{"formula": "BaGaNdO4", "sg": "P2_12_12_1", "xc": "HSEsol", "remark": "4f levels left out", "calculated lowest direct bandgap [eV]": 5.50, "calculated energy gap including spin-orbit interaction [eV]": 5.44}
{"formula": "CuInSSe", "sg": "I2_12_12_1", "xc": "r2SCANh", "calculated lowest direct bandgap [eV]": 0.90, "ρ [g/cm^3]": 5.28, "E_compound − E_competing phases [meV per atom]": 5, "experiment": "CuInSSe (alloy, I-42d): band gap 1.2 eV"}